## Au2Sn3In (P-6m2)
HSE results
remark: doubtful: it relaxed to a cell whose proportions differ from the given one's by over 8%
calculated bandgap energy: 0.00 eV

## Li3BrICl (Cc)
GGA-PBEsol results
calculated bandgap energy: 4.32 eV

## HfSn3S8 (P-3m1)
GW (G0W0@r2SCAN) results
calculated bandgap energy: 1.72 eV

## Lu2Al2GaN5 (R-3m), uniaxial [1-100] strain of -3.6%, laterally clamped
GGA-PBEsol results
calculated bandgap energy: 0.71 eV

## Zn3Ga (P-1)
HSE results
calculated bandgap energy: 0.00 eV

## Zn5S2Se3 (Imm2), +1.2% strain applied along the [010] axis
r2SCAN50 results
calculated bandgap energy: 5.24 eV
measured: ZnS0.4Se0.6 (alloy, F-43m): band gap 2.83 eV (film, optical transmittance)

## GaAlNAs (P2221), under biaxial strain of +1% in the (010) plane
N12-SX results
calculated bandgap energy: 0.00 eV

## InGaAl2N4 (I-4), under biaxial strain of -1.5% in the (001) plane
HSE results
calculated bandgap energy: 3.38 eV